Formula; Symmetry; Case; Theory; Remark; Result; experiment
Heusler MnCo2Si; Fm-3m, cubic; (001)-plane biaxial strain: -0.8%; PBEsol; -; "average DOS within approximately ±0.2 eV of the Fermi level 0.303 states/eV per atom; average v_F 5.122 10⁵ m/s; spin polarization around the Fermi energy 95.89 %; maximum site-projected spin moment 2.926 μ_B; strain-induced change in total energy 1.328 meV per atom; half-trace of the in-plane stress tensor (compression negative) -2.537 GPa"; unstrained MnCo2Si (Heusler, Fm-3m): ordered moment 3.57 μB (for Mn)
copper hydride; P63mc, hexagonal; (0001)-plane biaxial strain: +1.2%; PBEsol; -; mean atomic volume 7.9 Å³/atom; unstrained CuH (P63mc): volume 8.36 Å³/atom (diffraction)
Y2Mn3NiSi4; P-4m2, tetragonal; -; PET-OMat-S (machine-learned potential); -; B_0 134 GPa; -
indium nitride; -; strained +1.12% in shear between [1-100] and [11-20]; PBEsol; -; "strain-induced change in total energy 0.323 meV per atom; shear stress σ_s 0.585 GPa"; -
epsilon-tricobalt nitride; -; +1.6% biaxial strain parallel to (10-10), zero out-of-plane strain; HSE06; -; computed electronic band gap 0.00 eV; -
manganese selenide; P63/mmc, hexagonal; -; PBEsol; doubtful; "volumetric mass density 6.293 g/cm3; mean distance to the closest neighbouring atom 2.605 Å; length of lattice vector c 6.035 Å; average distance from the Se site to its 6 nearest neighbors 2.605 Å"; "a = 3.87, c = 6.3 Å (NiAs type, powder, 4.2 K, neutron diffraction); MnSe (cubic, Fm-3m): density 5.59 g/cm³ (288 K)"
DyCu3B2; P6/mmm, hexagonal; -; PBEsol; -; formation enthalpy 0.02 eV per atom; -
silver gallium sulfide; P3m1, trigonal; -; PBEsol; -; mean atomic volume 18.4 Å³/atom; AgGaS2 (I-42d): volume 21.15 Å³/atom (diffraction)
CrMo2O8; P-3m1; -; HSE12s; -; computed electronic band gap 0.00 eV; -
Ga3N2As; R32, rhombohedral; -; HSE06; -; "computed direct band gap 2.728 eV; harmonic mean of the directional hole effective masses 1.649 m_e"; -
Fe3Pt2PdNi2; Pmmm, orthorhombic; -; PBEsol; -; formation enthalpy -0.14 eV per atom; -
La4RhAu2In; R-3m, rhombohedral; -; r2SCAN; -; mean atomic volume 26.7 Å³/atom; -